r2SCAN+D3(BJ) predicts that LiAuCl2 (R-3m) has a cell volume per atom of 18.7 Å3/atom.
PET-MAD-S 1.6 (machine-learned potential) predicts that SiGe$_{5}$N$_{8}$ (I$\bar{4}$) has a cell volume per atom of 10.9 Å3/atom.
PET-OMAD-S+D3(BJ) (machine-learned potential) gives NaGaTe2 (No. 140) a cell volume per atom of 25.4 Å3/atom.
DFT (PBEsol) gives MoSnSi (P3212) a cell volume per atom of 16.2 Å3/atom.
DFT (PBE) predicts that Fe4N (Pm-3m) (+0.5% uniaxial strain along [001]) (remark: doubtful) has a cell volume per atom of 11.0 Å3/atom. In the lab, unstrained Fe4N (P-43m) shows a volume of 10.89 Å³/atom (diffraction).
DFT (PBE) gives ZrWMo$_{2}$N$_{4}$ (P$\bar{3}$m1) ((0001)-plane biaxial strain: -2.4%) a cell volume per atom of 10.2 Å3/atom.
PET-OMAD-S (machine-learned potential) predicts that Al$_{2}$Sc$_{3}$N$_{5}$ (Immm) has a cell volume per atom of 10.1 Å3/atom.
MACE-MPA-0 (machine-learned potential) gives Ba$_{2}$HfZrO$_{6}$ (P4/mmm) a cell volume per atom of 15.1 Å3/atom.
rigid-ion Morse (force field) gives cubic CaTiO$_{3}$ a cell volume per atom of 11.4 Å3/atom. Measurements on CaTiO3 (Pnma) find a volume of 11.17 Å³/atom (298 K, diffraction).
DFT (PBE) gives WAl$_{3}$ (I4/mmm) a cell volume per atom of 15.3 Å3/atom.
DFT (PBEsol) gives delta-TiN ((001)-plane biaxial strain: -0.75%) a cell volume per atom of 9.2 Å3/atom. Measurements on unstrained TiN (Fm-3m) find a volume of 9.49 Å³/atom (diffraction).
DFT (PBE) predicts that ReO$_{3}$ (P6$_{3}$22) ((0001)-plane biaxial strain: +3%) has a cell volume per atom of 12.0 Å3/atom. In experiments on unstrained ReO3 (Pm-3m), the volume is 13.02 Å³/atom (diffraction).
PET-OMat-S+D3(BJ) (machine-learned potential) gives K$_{3}$ScCl$_{6}$ (Fm$\bar{3}$m) a cell volume per atom of 30.9 Å3/atom.
rVV10 predicts that AlInAs$_{2}$ (P$\bar{3}$m1) has a cell volume per atom of 26.4 Å3/atom.
DFT (PBEsol) gives HfSnO$_{4}$ (Cmmm) ((001)-plane biaxial strain: -0.5%) a cell volume per atom of 12.3 Å3/atom.
PBE+D3(BJ) gives BiSbS$_{4}$ (P$\bar{6}$m2) a cell volume per atom of 22.6 Å3/atom.
DFT (PBEsol) predicts that BaMoP2O8 (C2/m) has a cell volume per atom of 14.3 Å3/atom. When it is measured, the volume is 14.06 Å³/atom (diffraction).
DFT-LDA predicts that rock-salt HgTe (Fm$\bar{3}$m) has a cell volume per atom of 26.5 Å3/atom. Experiment gives HgTe (F-43m) a volume of 34.01 Å³/atom (diffraction).
PET-MAD-S 1.6 (machine-learned potential) gives tetragonal BaFe2As2 (I4/mmm) (-1.5% biaxial strain in the (001) plane) a cell volume per atom of 19.3 Å3/atom. When unstrained BaFe2As2 (I4/mmm) is measured, the volume is 20.43 Å³/atom (293 K, diffraction).
DFT (PBEsol) gives LiNbS$_{3}$ (R$\bar{3}$c) (P = 16 GPa) a cell volume per atom of 16.3 Å3/atom.
PET-OMat-S (machine-learned potential) predicts that AgGaO$_{2}$ (R3m) has a cell volume per atom of 12.1 Å3/atom. In the lab, AgGaO2 (Pna21) shows a volume of 13.59 Å³/atom (293 K, diffraction).
MACE-MPA-0 (machine-learned potential) gives PtCo3Si4 (R3) a cell volume per atom of 11.7 Å3/atom.
revPBE+D3(BJ) predicts that AgBiO$_{2}$ (R$\bar{3}$m) has a cell volume per atom of 15.3 Å3/atom.
PBE+U gives Ba$_{2}$FeAl$_{6}$O$_{12}$ (R$\bar{3}$) a cell volume per atom of 15.0 Å3/atom.